beta-LiErO2: calculated and measured properties

### Volume
| source | value | notes |
|---|---|---|
| measured | 12.66 Å³/atom | diffraction |
| DFT (r2SCAN) | 12.46 Å³/atom | calculated |